When MgAl2CGe (P3m1, trigonal) is calculated with DFT (PBEsol), the DOS within ~0.2 eV of E_F is 0.207 states/eV per atom. When PbSrZr2O6 (P4/mmm) (on the lattice of BaSrZr2O6) is calculated with BLYP, the calculated band gap E_g is 3.0 eV. We ran DFT (PBEsol) on ordered Sn0.5Ge0.5 (F222, orthorhombic) (-2.4% (100) biaxial strain) and found that its V/N is 22 Å³/atom. When Ag (R-3m) (at 4 GPa) is calculated with DFT-LDA, the DOS within ~0.2 eV of E_F is 0.279 states/eV per atom and the average band velocity magnitude at E_F is 12.90 10⁵ m/s. When ScBN2 (P3m1, trigonal) (at 4 gigapascals) is calculated with DFT (PBEsol) (remark: without LO-TO splitting), the maximum zone-center phonon frequency (no LO-TO splitting) is 1071 1/cm. We ran PBEsol+D3 on PbHgI4 (P3m1, trigonal) and found that its calculated band gap E_g is 1.3 eV. We ran MS2 on HfVSe4 (Cmmm, orthorhombic) and found that its DOS within ~0.2 eV of E_F is 0.360 states/eV per atom, its spin polarisation of the electronic states near the Fermi level is 67.60 % and its highest spin moment of any atom is 1.528 μ_B. When IrPt3Si4 (I4mm) is calculated with DFT (PBEsol), the DOS within ~0.2 eV of E_F is 0.160 states/eV per atom. When CoTiAl2 (R3m, rhombohedral) is calculated with PET-OMat-S (machine-learned potential), the C44 is 23.33 GPa, the Poisson's ratio from the Hill-averaged bulk and shear moduli is 0.418, the polycrystalline longitudinal sound velocity is 5.317 km/s, the transverse elastic wave velocity in the polycrystal is 1.994 km/s and the θ_D from the mean sound velocity is 275.2 K. We ran DFT (PBEsol) on BiCuSeO (P4/nmm, tetragonal) (at 10 gigapascals) and found that its V/N is 15 Å³/atom. When wurtzite GaSb (P6_3mc, hexagonal) is calculated with r2SCAN meta-GGA, the V/N is 29 Å³/atom. We ran TPSS on Sr2TiSnO6 (P4/mbm, tetragonal) (keeping the Sr2HfSnO6 lattice) and found that its calculated band gap E_g is 1.9 eV. When SiO2 (Cc) (at 4 GPa) is calculated with RPBE, the electron effective mass is 1.02 mₑ. In the lab, SiO2 (amorphous) shows an electron mass of 0.5 m_e (film, tunnelling effective mass, thermally grown thin oxide, Fowler-Nordheim tunnelling). We ran DFT (PBE) on HfTi3Si4 (Pmmm) (+0.5% biaxial strain in the (001) plane) and found that its DOS within ~0.2 eV of E_F is 0.582 states/eV per atom, its strain energy is 0.368 meV/atom and its direction-averaged in-plane stress σ_ip (positive for tension) is 0.865 GPa. We ran PET-OMat-S (machine-learned potential) on Ga5InAs6 (P3m1, trigonal) and found that its lowest zone-centre optic mode frequency (negative when imaginary) is 32.80 1/cm. When Ca2TiPbO6 (P4/mmm, tetragonal) (keeping the Sr2TiPbO6 lattice) is calculated with DFT (PBEsol), the nearest-neighbor distance averaged over all atoms is 2.127 Å and the mean bond length between the Ca site and its 12 nearest neighbours is 2.881 Å. We ran DFT-LDA on an atomically thin sheet of Pt3S3Te2Se (in-plane strain: +1%, biaxial) and found that its calculated E_g (direct) is 1.221 eV. We ran optB88-vdW on an atomically thin sheet of PbSe (in-plane strain: +1.2%, biaxial) and found that its conduction band minimum below the vacuum level is 3.4 eV. We ran EAM (force field) on hcp Au (P6_3/mmc, hexagonal) (remark: without LO-TO splitting) and found that its maximum zone-center phonon frequency (no LO-TO splitting) is 117 1/cm. When argutite (GeO2) (-2% (001) biaxial strain) is calculated with HSE06@PBE, the calculated E_g (direct) is 3.164 eV. In the lab, unstrained GeO2 (rutile, P42/mnm) shows a band gap of 4.68 eV. When LaB6 (Pm-3m) (at 8 GPa) is calculated with MACE-MPA-0 (machine-learned potential), the V/N is 10 Å³/atom. As measured, LaB6 (Pm-3m) at ambient pressure has a volume of 10.26 Å³/atom (diffraction). When In3Ga2AlSb6 (C222, orthorhombic) is calculated with PBE+D3, the calculated band gap E_g is 0.0 eV. We ran r2SCAN meta-GGA on CoFe (R-3m) (started as CuPt type) (remark: doubtful: it includes the strain energy of another functional's geometry) and found that its formation energy from the elements is 0.0 eV/atom. When monoclinic NaOH ([100] axis strained uniaxially by -1%) is calculated with GW (G₀W₀@PBE), the calculated E_g (direct) is 5.660 eV.